Calculated properties

Q: What does revTPSS give for HT-CoLiO₂?
A: The calculated maximum bandgap in the neighbourhood of the Fermi energy is 1.392 eV and the calculated energy separation between the highest filled and lowest empty states is 1.392 eV.

Task: estimate the hybrid DFT (HSE06) result for V<sub>Ga</sub><sup>×</sup> (site 1 of 3) in monoclinic ordered In<sub>0.5</sub>Ga<sub>0.5</sub>P (space group Cm, #8) (simulation box of 36 atoms).
Answer: calculated maximum bandgap in the neighbourhood of the Fermi energy 0.973 eV and largest on-site spin moment 0.296 Bohr magnetons
Measurements on undoped In0.5Ga0.5P (alloy, F-43m) find a band gap of 1.9 eV (298 K, direct, random alloy (disordered Ga/In)).

Q: What does r²SCAN+D3(BJ) give for S<sub>Se</sub> (7-fold site) in hexagonal Na<sub>6</sub>ZnSe<sub>4</sub> (space group P6<sub>3</sub>mc, #186) (sublattice concentration 1/16)?
A: The calculated maximum bandgap in the neighbourhood of the Fermi energy is 2.330 eV and the calculated energy separation between the highest filled and lowest empty states is 2.330 eV.
Measurements on undoped Na6ZnSe4 (P63mc) find a band gap of 3.0 eV (powder, diffuse reflectance).

Q: What does hybrid DFT (HSE06) give for N<sub>P</sub> (site 1 of 2) in trigonal Ga<sub>3</sub>PAs<sub>2</sub> (space group P3m1, #156) (sublattice concentration 1/6)?
A: The calculated maximum bandgap in the neighbourhood of the Fermi energy is 0.584 eV and the calculated energy separation between the highest filled and lowest empty states is 0.584 eV.

Task: estimate the HSEsol result for P<sub>C</sub> (site 5 of 5) in trigonal Hf<sub>2</sub>Si<sub>3</sub>C<sub>5</sub> (space group P3m1, #156) (sublattice concentration 1/15).
Answer: calculated maximum bandgap in the neighbourhood of the Fermi energy 1.650 eV and calculated energy separation between the highest filled and lowest empty states 0.000 eV

Q: What does PBE+D2 give for Mo<sub>S</sub><sup>×</sup> in hexagonal MoSSe (space group P-6m2, #187) (biaxially strained by +2% in the (0001) plane, cell of 24 atoms)?
A: The calculated maximum bandgap in the neighbourhood of the Fermi energy is 0.205 eV and the calculated energy separation between the highest filled and lowest empty states is 0.100 eV.
Experiment gives MoSSe (P3m1) a band gap of 1.96 eV (film, 1 layer, 13 K, scanning tunnelling spectroscopy).

Task: estimate the HSEsol result for Sc2Sb4Se6Te3 (space group P1).
Answer: calculated maximum bandgap in the neighbourhood of the Fermi energy 1.041 eV and calculated energy separation between the highest filled and lowest empty states 1.041 eV

Task: estimate the DFT-PBEsol result for In<sub>Ti</sub> in orthorhombic Li<sub>4</sub>TiO<sub>4</sub> (space group Cmcm, #63) (sublattice concentration 1/4).
Answer: calculated maximum bandgap in the neighbourhood of the Fermi energy 4.082 eV and calculated energy separation between the highest filled and lowest empty states 0.022 eV

Q: What does DFT (LDA) give for rhombohedral ordered Ga<sub>0.5</sub>Al<sub>0.5</sub>N (space group R3m, #160)?
A: The calculated maximum bandgap in the neighbourhood of the Fermi energy is 2.620 eV and the calculated energy separation between the highest filled and lowest empty states is 2.620 eV.

Task: estimate the revPBE result for Li<sub>i</sub><sup>×</sup> in tetragonal KNaBr<sub>2</sub>F<sub>8</sub> (space group I422, #97) (simulation box of 24 atoms).
Answer: calculated maximum bandgap in the neighbourhood of the Fermi energy 1.174 eV and calculated energy separation between the highest filled and lowest empty states 0.949 eV

Task: estimate the DFT-PBE result for Li<sub>Zn</sub> in cubic ZnSe (sublattice concentration 1/16).
Answer: calculated maximum bandgap in the neighbourhood of the Fermi energy 1.312 eV and calculated energy separation between the highest filled and lowest empty states 0.000 eV
In the lab, undoped ZnSe (zincblende, F-43m) shows a band gap of 2.7 eV (298 K).

Task: estimate the PBE0 result for Hg<sub>Te</sub><sup>×</sup> (next to 3 Hg and 1 Zn) in trigonal ordered Hg<sub>0.5</sub>Zn<sub>0.5</sub>Te (space group P3m1, #156) (simulation box of 36 atoms).
Answer: calculated maximum bandgap in the neighbourhood of the Fermi energy 1.761 eV and calculated energy separation between the highest filled and lowest empty states 1.761 eV

Q: What does PBE+D3 give for monoclinic Sn<sub>9</sub>Se<sub>16</sub>Cl<sub>2</sub> (space group C2/m, #12) (middle dopant pair)?
A: The calculated maximum bandgap in the neighbourhood of the Fermi energy is 0.531 eV and the calculated energy separation between the highest filled and lowest empty states is 0.000 eV.

Task: estimate the B3LYP result for GeTi3O8 (space group C2/m).
Answer: calculated maximum bandgap in the neighbourhood of the Fermi energy 3.290 eV and calculated energy separation between the highest filled and lowest empty states 3.290 eV

Task: estimate the HSE06@PBE result for monoclinic MgCdZnO<sub>3</sub> (space group Cm, #8).
Answer: calculated maximum bandgap in the neighbourhood of the Fermi energy 2.328 eV and calculated energy separation between the highest filled and lowest empty states 2.328 eV

Q: What does HSE03 give for Sc substituting for Ti in TiSiC2 (space group P63mc) (1 in 8)?
A: The calculated maximum bandgap in the neighbourhood of the Fermi energy is 1.434 eV, the calculated energy separation between the highest filled and lowest empty states is 0.000 eV, the total spin magnetic moment of the cell is 1 Bohr magnetons and the largest on-site spin moment is 0.129 Bohr magnetons.

Task: estimate the DFT (r2SCAN) result for C<sub>N</sub> in willemite-II Si<sub>3</sub>N<sub>4</sub> (space group I-43d, #220) (sublattice concentration 1/16).
Answer: calculated maximum bandgap in the neighbourhood of the Fermi energy 2.414 eV and calculated energy separation between the highest filled and lowest empty states 1.658 eV
When undoped Si3N4 (amorphous) is measured, the band gap is 5.0 eV (298 K).

Task: estimate the HSE06@PBE result for a neutral Se-on-In antisite in InGa3Se3S (space group P3m1) (32-atom cell).
Answer: calculated maximum bandgap in the neighbourhood of the Fermi energy 0.895 eV, calculated energy separation between the highest filled and lowest empty states 0.398 eV, total spin magnetic moment of the cell 0.989 Bohr magnetons and largest on-site spin moment 0.265 Bohr magnetons

Q: What does DFT (LDA) give for O substituting for N (next to 4 Sc) in InSc2N3 (space group P3m1) (16.7% O)?
A: The calculated maximum bandgap in the neighbourhood of the Fermi energy is 1.294 eV and the calculated energy separation between the highest filled and lowest empty states is 0.000 eV.

Task: estimate the DFT (LDA) result for I substituting for Te in Ge4S2SeTe (space group Pm) (1 in 4).
Answer: calculated maximum bandgap in the neighbourhood of the Fermi energy 0.407 eV and calculated energy separation between the highest filled and lowest empty states 0.000 eV

Q: What does PBE0 give for monoclinic Sb<sub>2</sub>S<sub>3</sub> (space group C2/m, #12)?
A: The calculated maximum bandgap in the neighbourhood of the Fermi energy is 2.155 eV and the calculated energy separation between the highest filled and lowest empty states is 2.155 eV.
In the lab, Sb2S3 (orthorhombic, Pnma) shows a band gap of 1.7 eV (300 K).

Task: estimate the revPBE+D3(BJ) result for a neutral Sb-on-Al antisite (next to 1 As and 3 Sb) in Al2AsSb (space group R3m) (28-atom cell).
Answer: calculated maximum bandgap in the neighbourhood of the Fermi energy 0.473 eV and calculated energy separation between the highest filled and lowest empty states 0.000 eV

Q: What does HSEsol give for Te<sub>Se</sub> in a sheet of ordered InSe<sub>0.5</sub>S<sub>0.5</sub> (sublattice concentration 1/9)?
A: The calculated maximum bandgap in the neighbourhood of the Fermi energy is 2.249 eV and the calculated energy separation between the highest filled and lowest empty states is 2.249 eV.

Q: What does HSE06+D3(BJ)-ATM give for Bi<sub>Se</sub> in defect chalcopyrite HgGa<sub>2</sub>Se<sub>4</sub> (space group I-4, #82) (with 5% bismuth)?
A: The calculated maximum bandgap in the neighbourhood of the Fermi energy is 0.782 eV, the calculated energy separation between the highest filled and lowest empty states is 0.782 eV, the total spin magnetic moment of the cell is 1 Bohr magnetons and the largest on-site spin moment is 0.200 Bohr magnetons.
Experiment gives undoped HgGa2Se4 (I-4) a band gap of 1.95 eV (300 K, unpolarized, optical absorption).

Task: estimate the revPBE+D3 result for V<sub>Cd</sub><sup>×</sup> in a sheet of ordered Mg<sub>0.5</sub>Cd<sub>0.5</sub>Cl<sub>2</sub> (simulation box of 24 atoms).
Answer: calculated maximum bandgap in the neighbourhood of the Fermi energy 2.608 eV and calculated energy separation between the highest filled and lowest empty states 1.474 eV

Task: estimate the hybrid DFT (HSE06) result for V<sub>O</sub><sup>×</sup> (4-fold site) in hexagonal ScBiO<sub>2</sub>S (space group P-6m2, #187) (simulation box of 30 atoms).
Answer: calculated maximum bandgap in the neighbourhood of the Fermi energy 1.292 eV and calculated energy separation between the highest filled and lowest empty states 1.292 eV

Q: What does hybrid DFT (HSE06) give for a K_Na center (site 1 of 2) in Na₂H₆SeSO₁₀ (space group P1) (1 in every 4 substituted)?
A: The calculated maximum bandgap in the neighbourhood of the Fermi energy is 6.118 eV and the calculated energy separation between the highest filled and lowest empty states is 6.118 eV.

Task: estimate the r²SCAN+D3(BJ) result for P substituting for Se (next to 2 Hf and 1 Pt) in HfPtS2Se2 (space group Pm) (1 in 8).
Answer: calculated maximum bandgap in the neighbourhood of the Fermi energy 0.467 eV and calculated energy separation between the highest filled and lowest empty states 0.000 eV

Task: estimate the PBE+D3 result for tetragonal ordered Ge<sub>0.25</sub>Si<sub>0.75</sub>O<sub>2</sub> (space group P-4, #81).
Answer: calculated maximum bandgap in the neighbourhood of the Fermi energy 5.575 eV and calculated energy separation between the highest filled and lowest empty states 5.575 eV

Task: estimate the DFT-PBEsol result for rhombohedral ordered AlP<sub>0.5</sub>As<sub>0.5</sub> (space group R3m, #160).
Answer: calculated maximum bandgap in the neighbourhood of the Fermi energy 1.251 eV and calculated energy separation between the highest filled and lowest empty states 1.251 eV

Q: What does vdW-DF-C09 give for α-quartz SiO<sub>2</sub> (space group P3<sub>2</sub>21, #154)?
A: The calculated maximum bandgap in the neighbourhood of the Fermi energy is 5.780 eV and the calculated energy separation between the highest filled and lowest empty states is 5.780 eV.
Experimentally, it has a band gap of 9.0 eV (quartz, approximate).

Q: What does hybrid DFT (HSE06) give for S<sub>Pt</sub><sup>×</sup> in a sheet of PtS<sub>2</sub> (with +2% equibiaxial in-plane strain applied to a 36-atom cell)?
A: The calculated maximum bandgap in the neighbourhood of the Fermi energy is 1.520 eV and the calculated energy separation between the highest filled and lowest empty states is 1.520 eV.